Computed values

Formula	Symmetry	System	Method	Remark	Result	experimental value
a-Si3N4 surface bearing 4.3 NH2 groups and 4.3 NH groups per nm²	-	reaction N-H* + Ru(C6H6)(chd) → N-Ru(C6H6)(chd·H)* (Ru(C6H6)(chd) = (benzene)(1,3-cyclohexadiene)ruthenium), 1.16 nm² surface unit cell, gas-phase pressure of 10 Pa	transition-state theory on HSE06-D3(BJ)//r2SCAN+rVV10	r2SCAN+rVV10 missed its lab check on sticking probabilities; a lower path may exist; its edge-sharing tetrahedra may be unusually reactive; one patch of a glass that a learned potential made; other bonds change too; the slab has a lower form	Arrhenius activation energy for reaction from the adsorbed state (250 °C) 1.88 eV; log10 of the first-order rate constant for reaction of the adsorbed species, in s⁻¹, at 250 °C -4.8; decadic logarithm of the reverse reaction rate constant, k in s⁻¹, at 250 °C 5.4; log10(r_fwd / s⁻¹) per site at 250 °C, reverse reaction neglected -9.8	-
Nb	Im-3m	sheared along [11-1] on (123), cell otherwise free to relax	RPBE	-	true shear stress at a shear strain of 1.4% 0.47 GPa; true shear stress at a shear strain of 3.5% 1.07 GPa; true shear stress at a shear strain of 7% 2.09 GPa; true shear stress at a shear strain of 10.5% 3.45 GPa; true shear stress at a shear strain of 14% 5.02 GPa; true shear stress at a shear strain of 17.5% 6.56 GPa	-
amorphous SiO2 film surface with an areal OH density of 4.1/nm²	-	reaction Ru(C6H6)(chd) → Ru(C6H6)* + chd (Ru(C6H6)(chd) = (benzene)(1,3-cyclohexadiene)ruthenium) at a full inhibitor layer of bis(dimethylamino)dimethylsilane (bound by SiMe2(NMe2)2 + H* → SiC4H12N* + C2H7N; 2.1 per nm²), less one molecule per cell,, in-plane cell area 1.45 nm²	optB88-vdW//r2SCAN+rVV10	not checked against measurements; one patch of a glass that a learned potential made; other bonds change too; the reference layer relaxed to a lower form; the slab has a lower form	energy of the separated products relative to the separated reactants 1.16 eV	-
AlN(10-10), with one NH2 on each top Al and one H on each top N	-	O atom (in ClMoO2; bonded to Mo; accepting an H bond from N; one of 2 alike) of the adsorbed product of the step N-H* + MoO2Cl2 → N-MoO2Cl* + HCl, coverage 1.08 per nm²	r2SCAN+rVV10	the product may have lower forms	O–Mo bond length 1.73 Å; length of the hydrogen bond accepted from nitrogen, measured between H and the acceptor 1.82 Å; height relative to the topmost heavy atom of the surface before adsorption 0.8 Å	-
HCl/Si(100)-(2×1)-Br (one Br bonded to each dimer atom)	-	adsorbed as the whole molecule, 0.85 per square nanometre	r2SCAN+rVV10	-	distortion energy of the surface on adsorption 0.00 eV; energy cost of distorting the adsorbate from its free geometry to its adsorbed geometry 0.00 eV; ΔE_int of the deformed adsorbate and slab -0.20 eV; nonlocal dispersion component of E_ads -0.09 eV; change in zero-point energy upon adsorption 0.02 eV; highest harmonic ν̃ of the adsorbate 2902 cm^-1	-
V_O in a TaC(001)/m-HfO2(001)/TaC(001) stack	-	mixed Hf/Ta site (2 Hf, 1 Ta), 2.1 Å from the electrode's outermost plane at interface 2, 7.5×10¹³ cm⁻²	PBEsol	one site in one model; includes another atom's leaving its site	change in the electrode's Bader electron count caused by the defect 1.20	-
tetragonal (P42/nmc) Hf0.5Zr0.5O2 with uncompensated vacancies on 4.69% of the O sites	-	stress-free, one quasi-random Hf16Zr16O61 cell	r2SCAN	the same calculation in r2SCAN+rVV10 missed its lab check	mean static dielectric constant at fixed strain 73.3; smallest principal static relative permittivity, strain-clamped 18.3; median principal value of the static relative permittivity tensor, constant strain 85.0; largest principal static dielectric constant at fixed strain 116.6	-
surface reaction CH3CCHCCH2* → CH2CCHCCH2* + H* on the Si-terminated PtSi(011) surface (axes b < a < c)	-	-	RPBE//rev-vdW-DF2	-	intrinsic activation energy of the surface step, from the adsorbed reactant 1.73 eV	-
decomposition of chemisorbed or physisorbed TiHNCl to surface-bound TiHN and Cl on N/Ti-terminated TiN(100)	-	-	r2SCAN+rVV10//rev-vdW-DF2	this method puts whole depositions too far uphill	ΔE_rxn (species adsorbed separately) 1.32 eV	-
Al(C2H5)3(ads) → Al(C2H5)2(ads) + C2H5(ads) on RuAl(100) (Al termination, O precoverage 15.8 nm⁻²)	-	slab cell with a surface area of 1.07 nm²	optB88-vdW//rev-vdW-DF2	the same calculation in rev-vdW-DF2 missed its lab check on clean surfaces' barriers; the surface itself rearranges; an adsorbed state may be short-lived; it may split as it lands; may include a further rebuilding of the surface	intrinsic activation energy of the surface step, from the adsorbed reactant 0.09 eV	-
fluorine–zirconium neutral-atom pair in isolation	-	μ < 0 if Zr is δ−, lowest-energy electronic solution found	scalar-relativistic r2SCAN	-	dipole moment at R = 1.6 Å 1.38 D	-
amorphous InGaZnO4 with a low mass density of 4.75 g cm⁻³	-	In atom (bonded to 4 O at 2.03 to 2.16 Å), melt-quench model no. 1, without defects	HSE06 on r2SCAN geometries	such values missed their lab check, which had only other elements; a learned potential made the glass	C_Q (e²qQ/h) of ¹¹⁵In -387 MHz	-
amorphous Al2O3 with 7.2 OH/nm², functionalized by O-H* + MoOCl4 → O-MoOCl3* + HCl	-	reaction MoOCl3* + H2 → MoHOCl2* + HCl, 1.11 nm² surface unit cell, gas-phase pressure of 10 Pa	transition-state theory on HSE06-D3(BJ)//r2SCAN+rVV10	not checked against measurements; one patch of a glass that a learned potential made; the slab has a lower form	log10 of the net rate per site in s⁻¹ at 150 °C, ignoring competing reactions -9.6; log10 of the net rate per site in s⁻¹ at 250 °C, ignoring competing reactions -7.3; log10 of the net rate per site in s⁻¹ at 350 °C, ignoring competing reactions -5.7; log10 of the net rate per site in s⁻¹ at 450 °C, ignoring competing reactions -4.6	-
Mo(110) slab with a p(2×1) array of O adatoms in threefold-coordinated hollows (½ monolayer)	-	surface Mo atom (bonded to O and 10 Mo, and to N of the adsorbate; 1.1 Å below the adsorbate-free surface's top heavy atom; one of 2 alike) beside reacted HfCp(NMe2)3 (split into C9H17HfN2 (on Mo and O) and C2H6N (on Mo)), 0.89 nm⁻² coverage	r2SCAN+rVV10	other products may be lower	Mo–O bond length 2.05 Å; smallest bond length d(Mo–Mo) 2.59 Å; largest bonded Mo–Mo distance 3.24 Å; d(Mo–N_ads) 2.15 Å	-
Ag	Fm-3m	substitutional Ni on the Ag site at the maximum of the generalized stacking fault energy (GSFE) curve for 1/6[11-2] slip on the (111) plane	PBEsol on r2SCAN geometries	not checked against measurements	E_seg at the site nearest the fault plane, negative for binding 0.040 eV; E_seg at the most stable site near the fault, negative for binding 0.000 eV	-
monoclinic P21/c Hf0.5Zr0.5O2 with 3.12% cation-site Ca doping and 1.56% of O sites vacant for charge compensation	-	εxx = εyy = +1% referred to the polar phase's (111) plane, this phase's own lowest-energy orientation, one SQS realization, Zr16Hf15CaO63	r2SCAN	not checked against measurements	shortest lattice parameter of the pseudocubic cell 4.955 Å; pseudocubic lattice parameter bpc, with apc ≤ bpc ≤ cpc 5.117 Å; longest pseudocubic lattice parameter 5.315 Å	-
a-InZnO (In:Zn = 1:2)	-	O atom (bonded to 2 In and 2 Zn; 2.71 Å from the defect) at interstitial H (charge -1; as a hydroxyl; nearest metals In at 2.6 Å, Zn at 2.7 Å, In at 2.8 Å, Zn at 2.8 Å and Zn at 2.9 Å)	HSE06 on r2SCAN geometries	such values missed their lab check; a learned potential made the glass; metals trap two of the electrons, and in HSE06 such forms are almost never as stable as charge +1; includes a lasting rearrangement of the glass	NQCC C_Q for ¹⁷O 1.67 MHz	-
C54-TiSi2	-	a < b < c	r2SCAN	-	lattice parameter a 4.7789 Å; b 8.228 Å; unit cell dimension c 8.5215 Å	a = 4.8, b = 8.27, c = 8.55 Å (quoted from Rosenkranz and Frommeyer, on the paper's own axes)
gas-phase ligand-exchange intermediate (reactants NbBr5 + Al(CH3)3, products Nb(CH3)Br4 + Al(CH3)2Br)	-	singlet state, after bond formation but before bond cleavage	PBE0-D3(BJ)//ωB97X-D3(BJ)	not checked against measurements	enthalpy at 298 K with respect to the infinitely separated reactants -74.7 kJ mol⁻¹	-
amorphous InGaZnO_x (In/Ga/Zn molar ratio 5/1/3)	-	In atom (bonded to 5 O; to 6 O without the defect; 2.29 Å from the defect) at an O vacancy (charge +2; the missing O was bonded to 3 In and 1 Zn; nearest metals In at 2.3 Å, In at 2.3 Å, Zn at 2.6 Å, In at 2.6 Å and In at 3.7 Å)	r2SCAN	not checked against measurements; a learned potential made the glass; without the cell's charged background, about 0.2 eV higher per unit of positive charge; with the core hole its sign may differ	initial-state ΔBE(In 1s) vs. the In mean in the defect-free film 0.41 eV; initial-state In 1s core-level shift (CLS) from the same atom's binding energy in the pristine structure 0.41 eV	-
gaseous Mo(OAc)3	-	name: tris(acetato)molybdenum	binary-encounter-Bethe (BEB) theory on Hartree-Fock orbitals with an ωB97M-V threshold	not checked against measurements; Hartree-Fock's electronic state may differ from DFT's	total ionisation cross section σ_ion for 10 eV electrons 0.128 Å²; total ionisation cross section σ_ion for 12 eV electrons 0.322 Å²; total ionisation cross section σ_ion for 15 eV electrons 1.40 Å²; total ionisation cross section σ_ion for 20 eV electrons 5.49 Å²; total ionisation cross section σ_ion for 30 eV electrons 13.2 Å²; total ionisation cross section σ_ion for 50 eV electrons 20.8 Å²	-
a free-standing (001) film of 6 cation layers cut from polar orthorhombic (Pca21) Hf0.5Zr0.5O2	-	polar axis c, Hf and Zr in alternate planes, in-plane lattice relaxed, with areas as cut, bare, faces named by its polarization as cut	r2SCAN+rVV10	not checked against measurements; the film left that phase as it relaxed, and what it became depends on the search	average bond length in cation layer 1 from the positive polar surface 2.069 Å; average bond length in cation layer 2 from the positive polar surface 2.112 Å; average bond length in cation layer 3 from the positive polar surface 2.121 Å; average bond length in cation layer 4 from the positive polar surface 2.121 Å; average bond length in cation layer 5 from the positive polar surface 2.112 Å; average bond length in cation layer 6 from the positive polar surface 2.069 Å	-
LaSi2	I41/amd	point defect Si_{i}	PBEsol + defect scattering theory	not checked against measurements	isotropic average of the dilute-limit defect resistivity per at.% 21.0 μΩ cm per at.%	-
amorphous HfO2 film surface with an areal OH density of 6.7/nm²	-	HfCl4 adsorbed on a full inhibitor layer of acetylacetone (enol) (bound by Hacac + OH* → C5H7O2* + H2O; 3.3 per nm²), 1.19 nm² surface unit cell, gas-phase pressure of 10 Pa	transition-state theory on optB88-vdW//r2SCAN+rVV10	not checked against measurements; one patch of a glass that a learned potential made; the adsorbed precursor has a lower state, perhaps behind a barrier; with estimated vibrations	log10 of the equilibrium fractional coverage by the intact molecule at 250 °C, ignoring reactions -8.8	-
SiH3Cl* → SiH2Cl* + H* on F-precovered, Si-terminated tetragonal MoSi2(112) (14.5 F/nm²)	-	slab cell with a surface area of 1.24 nm²	harmonic transition-state theory on RPBE//rev-vdW-DF2	the surface itself rearranges; the layer has a lower arrangement that the search missed; the layer rearranges into a higher form than its reference, and a lower one may exist; may include a further rebuilding of the surface; the reactant is unbound in this method, so this means little	log10 of the rate constant of the forward reaction in s⁻¹ at 200 °C -6.8; log10 of the rate constant of the forward reaction in s⁻¹ at 300 °C -3.5; log10 of the rate constant of the forward reaction in s⁻¹ at 400 °C -1.1	-
copper substituted for aluminum at the symmetrical Σ11 (113)[1-10] tilt boundary in Al3Sc with the L1_2 structure	-	solute concentration at the boundary of 1 atom/1.11 nm²	RPBE	not checked against measurements	Rice-Wang change in work of separation per solute atom, solute at its most stable site on either fracture surface (negative if embrittling) -0.08 eV	-
4H-SiC	P63mc	point defect Fe_{Si}, 4H polytype, charge -1, spin 5/2, on the hexagonal site of Si, about C3v symmetry, nucleus: C with 4 Si at 1.87 to 1.89 Å, 4.77 Å from the atom with the most spin, mean of 6 alike	HSE06	-	smallest-magnitude principal value of the ¹³C hyperfine tensor 1.25 MHz; principal ¹³C hyperfine coupling constant of intermediate magnitude 1.27 MHz; largest-magnitude principal component of the carbon-13 HFC tensor 2.66 MHz; core-polarization contribution to the ¹³C isotropic hyperfine coupling constant -0.31 MHz	-
amorphous InGaZnO_x (In/Ga/Zn molar ratio 4/2/3)	-	O atom (neighbours Ga at 1.80 Å (which has 4 O), Ga at 1.83 Å (4 O), In at 2.17 Å (6 O)), quenched, defect-free, sample ID 2, 1 eV broadening applied, energy calibrant: measured ZnO peak	LAK with a full core hole on r2SCAN geometries	not checked against measurements; a learned potential made the glass	O K-edge XAS peak cross-section (1st of 3 peaks) 1.07 Mb; peak absorption cross section at the oxygen K edge (2nd peak out of 3) 0.85 Mb; σ_peak (O K-edge XAS, peak 3 of 3) 0.45 Mb	-
bare θ-TaN(0001), ending in Ta	-	etch step Cl2(g) → 2 Cl (each on 3 Ta) (Cl2 breaking its Cl-Cl bond), 0.89 nm² cell	rev-vdW-DF2//r2SCAN+rVV10	not checked against measurements; its electronic state is in doubt; the surface is metastable, as it has a lower form	reaction energy from the separated reactants to the product -6.96 eV	-
fluorinated β-Ga2O3(010), with 11.6 F per nm²	-	reaction Ga* + 3 F* + 2 H2O(g) → Ga vacancy + GaF(OH)2(g) + 2 HF(g) at a top Ga atom (originally bonded to 3 F and 2 O), 1.37 nm² cell	ωB97M-V//r2SCAN+rVV10	r2SCAN+rVV10 missed its lab check on which materials etch; the surface is metastable, as it has a lower form	net reaction energy per atom removed 5.27 eV	-
gaseous SiH2(OMe2)⁺	-	doublet, cation of: (dimethyl ether)dihydridosilicon	ωB97X-D3(BJ)	-	centre-to-ligand Si–H distance 1.478 Å; Si–O distance 1.784 Å; H–Si–H angle 116 degrees; θ_H-Si-O 101 degrees	-
amorphous InGaZnO_x (In/Ga/Zn molar ratio 5/1/6)	-	Zn atom (bonded to 4 O; to 5 O without the defect; 3.66 Å from the defect) at an O vacancy holding one H (charge -1; as H on metal; the missing O was bonded to 1 In, 1 Ga and 2 Zn; nearest metals Zn at 1.9 Å, Ga at 1.9 Å, In at 2.2 Å, Zn at 2.3 Å and Zn at 3.4 Å)	LAK on r2SCAN geometries	such values missed their lab check; a learned potential made the glass; it may ionize in a larger cell; metals trap two of the electrons, and in HSE06 such forms are almost never as stable as charge +1	electric quadrupole interaction constant C_Q(⁶⁷Zn) 16.8 MHz	-